1. rutile TiO2 (P42/mnm), (100) surface, 6.9 Å film: HSEsol ionization energy 8.95 eV; vs lab value: TiO2 (P42/mnm): ionisation energy 7.67 eV (single crystal, (110) face, UPS work function plus XPS valence-band edge)
2. GaAl2As2P (Cm), (010) surface, 10.0 Å film: HSE06@PBE ionization energy 5.74 eV
3. Cl2ILi3 (100) surface (I4/mmm), 9.7-Å-thick slab: HSE06 (remark: doubtful: the cell's symmetry or starting geometry may have kept it from a lower structure) ionization energy 5.62 eV
4. In3AlP4 (P3m1), (11-20) surface, 8.1 Å film: HSE06@PBE ionization energy 5.89 eV
5. rutile SnO2 (P42/mnm), (101) surface, 10.8 Å film: PBE+D3(BJ) ionization energy 7.05 eV; vs lab value: SnO2 (P42/mnm): ionisation energy 7.9 eV (valence band maximum relative to vacuum)
6. CGeSi2 (11-20) surface (P3m1), 3.5-Å-thick slab: optB88-vdW ionization energy 4.68 eV
7. CdZnS2 (R3m), (11-20) surface, 9.9 Å film: HSE06@PBE ionization energy 6.69 eV
8. chalcopyrite cadmium tin diarsenide (110) surface (I-42d), 4.3-Å-thick slab: PBEsol ionization energy 5.28 eV
9. SiO2 (silicon dioxide) (Pna21), (010)-oriented surface, 10.7-Å-thick slab: LDA ionization energy 8.41 eV; vs lab value: SiO2 (amorphous): ionisation energy 9.4 eV
10. GeBi2Te4 (R-3m), sheet, 2 layers: rVV10 ionization energy 5.06 eV
11. AlCu3In2O6 (100) surface (C2/m), 21.1-Å-thick slab: SCAN ionization energy 5.93 eV
12. Ge2BiSb3Te8 (Cm), sheet, 1 layer: r2SCAN+rVV10 (remark: doubtful) ionization energy 4.67 eV
13. BaGeMg (100) surface (P4/nmm), 4.6-Å-thick slab: PBE ionization energy 2.03 eV
14. Al3As2Sb (100) surface (I-4m2), 6.3-Å-thick slab: HSE06 ionization energy 5.40 eV
15. GeO4Si (100) surface (Pmn21), 8.4-Å-thick slab: PBE ionization energy 6.76 eV
16. MgLa2TiO6 (P21/c), (010) surface, 5.6 Å film: PBEsol ionization energy 5.28 eV